DFT results

| Formula | Space group | Case | Theory | Mean atomic volume [Å³/atom] | measured |
|---|---|---|---|---|---|
| rock-salt vanadium nitride | - | - | DFT-LDA | 8.3 | volume = 8.79 Å³/atom (diffraction) |
| AlAg | R-3m | - | MACE-MPA-0 (machine-learned potential) | 16.8 | - |
| SnSi5C6 | P3m1 | -1% uniaxial strain along [1-100] | GFN1-xTB (tight binding) | 11.5 | - |
| ZrTiS2Se2 | #6 | +2.4% biaxial strain parallel to (100) | PBE+D3(BJ) | 21.9 | - |
| V3GeN | Cmcm | at 2.5 GPa | PET-MAD-S 1.6 (machine-learned potential) | 11.6 | - |
| HfZrGe2Se8 | #21 | external pressure of 1 GPa | DFT (PBEsol) | 26.6 | - |
| Ge3SSeTe | #8 | uniaxial [001] strain of +0.8% | PET-OMAD-S (machine-learned potential) | 23.2 | - |
| CdHgS2 | P3m1 | +2.4% biaxial strain in the (10-10) plane | PET-MAD-S 1.6 (machine-learned potential) | 26.3 | - |
| Sr2OF2 | #65 | - | DFT (PBEsol) | 16.7 | - |
| Pb2HfZrO6 | #123 | - | MACE-MPA-0 (machine-learned potential) | 14.6 | - |
| HgZn3Te4 | #38 | uniaxial [010] strain of -1% | PET-MAD-S 1.6 (machine-learned potential) | 30.1 | - |
| hexagonal diamond tin | #194 | -1% biaxial strain parallel to (11-20) | PET-OMat-S (machine-learned potential) | 36.3 | unstrained Sn (I41/amd): volume = 27.06 Å³/atom (298 K, diffraction) |
| Ta4WN5 | #187 | - | rev-vdW-DF2 | 10.6 | - |
| Er4FeAl6Si6 | #229 | - | DFT (PBE) | 17.1 | - |
| MgScGaO4 | #160 | - | PET-OMat-S (machine-learned potential) | 11.6 | - |
| Sn2SSe | #25 | - | r2SCAN+SOC | 26.3 | - |